Computed values

InSc2N3 (Immm), (0 1 0) face, 9.1 Å thick film by DFT (PBEsol) → electron affinity χ 3.00 eV
PtPdSn8 (C222), (1 0 0) face, 6.5 Å thick film by DFT (PBE) → work function Φ 4.05 eV
Na2InAgH4O4 (I-42m) by DFT-LDA (remark: doubtful: it relaxed to a cell whose proportions differ from the given one's by over 8%) → E_f -1.15 eV/atom
W2MoS3Se3, sheet by DFT (PBE) (remark: doubtful) → electron affinity χ 3.70 eV
Ag2CuSn (Pmn21) by r2SCAN meta-GGA → atomic volume 17.3 Å³/atom
cubic SrF2 by DFT (PBEsol) → E_f -3.96 eV/atom; vs observed: formation enthalpy = -289 kcal/mol (298 K)
Mo3CrN4 (P-3m1), (10-10) face, 7.3 Å thick film by r2SCAN meta-GGA (remark: doubtful) → average DOS within approximately ±0.2 eV of the Fermi level 0.652 states/eV per atom
MgPbSeTe (R3m), (11-20) face, 8.5 Å thick film by HSE06@PBE → electron affinity χ 3.29 eV
chalcopyrite-type ZnSnSb2, (1 1 0) face, 8.9 Å thick film by r2SCAN+rVV10 → IP 4.70 eV
TiVO4 (Cmmm), (0 1 0) face, 13.2 Å thick film by SevenNet-l3i5 (machine-learned potential) → surface energy γ 0.40 J/m2
Y2ScInN4 (P4mm) by DFT (PBEsol) → electron effective mass m* 0.21 m₀
Sc2AlGaO6 (R3) by DFT (PBE) → energy relative to the composition-weighted average of ScAlO3 and ScGaO3 in their R3c forms 4.611 meV per atom
GdYAl2O6 (R32) by PW91 (remark: doubtful: it includes the strain energy of another functional's geometry) → energy relative to the composition-weighted average of YAlO3 and GdAlO3 in their R-3c forms 0.837 meV per atom
CsCl-type RuAl by DFT (PBEsol) → atomic volume 13.2 Å³/atom; vs observed: volume = 13.39 Å³/atom (diffraction)
Hg3Zn2CdS3Se3 (P31m), (10-10) face, 12.4 Å thick film by DFT (PBEsol) → IP 5.69 eV
Hf2S2SeTe (Pm), sheet, 2-layer slab by r2SCAN+D3(BJ) → IP 5.17 eV
GeSiO4 (C2221) by DFT (PBEsol) → static k value 4.8
In5As3Sb2 (I-4m2) by r2SCAN meta-GGA → E_f -0.31 eV/atom
hexagonal ZnSe, (10-10) face, 6.9 Å thick film by DFT (PBEsol) → IP 5.68 eV; vs observed: ZnSe (F-43m): ionisation energy = 6.82 eV (vacuum-cleaved surface)
Si4C (Cm), neutral vacancy on the silicon sublattice (site 1 of 8), Si-rich limit, 30-atom supercell by r2SCAN meta-GGA (remark: doubtful: it includes the strain energy of another functional's geometry) → formation energy E_f 0.76 eV
SnGe (R-3m), substitutional gallium impurity at the tin site, 1 out of 14 by DFT (PBE) → average DOS within approximately ±0.4 eV of the Fermi level 0.209 states/eV per atom
4H diamond (C) (P63/mmc), (0001) surface, 16.5 Å film, hydrogen-capped by HSEsol → computed E_gap 3.12 eV; vs observed: bulk C (phase not stated): band gap = 5.4 eV
Au2CuSn3 (P-3m1) by r2SCAN meta-GGA (remark: doubtful: it includes the strain energy of another functional's geometry) → E_f -0.10 eV/atom
Zn6WTeN8 (Pm), substitutional carbon impurity at the nitrogen site (site 3 of 6), doped with 6.25% carbon by r2SCAN meta-GGA → total magnetic moment per cell 0.997 μ_B, maximum atom-resolved spin moment 0.294 μ_B